{"formula": "Rh2O3(II)-type Fe₂O₃", "case": "(001)-oriented surface, terminated by a half layer of O, with O and Fe beneath, from the bulk band edges", "xc": "HSE06", "E_vac − E_VBM [eV]": 7.7, "measured": "Fe2O3 (hematite (alpha, corundum type), R-3c): ionisation energy 6.6 eV (film, photoelectron spectroscopy)"}
{"formula": "CoS", "sg": "#12", "xc": "r2SCAN+rVV10", "relaxation strain of the exfoliated layer [%]": 0.0, "repeat distance per layer in the bulk [Å]": 5.90, "minimum interatomic separation between neighbouring layers [Å]": 3.64}